crystal & space group & method & result & observed \\
\hline
Eu$_{2}$SO$_{6}$ & No. 15 & HISS & highest spin magnetic moment among all atomic sites 5.940 Bohr magnetons & - \\
Ga$_{2}$CaB$_{2}$O$_{7}$ & No. 167 & r²SCAN & cell volume per atom 13.8 Å3/atom & - \\
MgCsH$_{3}$ & No. 166 & HSE06 & cell parameter a 6.226 Å; cell length c 22.26 Å & a = 6.252, c = 22.382 Å (X-ray and neutron powder diffraction at ambient conditions) \\
SnGa$_{4}$Sb$_{2}$S & No. 42 & r²SCAN & enthalpy of formation -0.21 eV/atom & - \\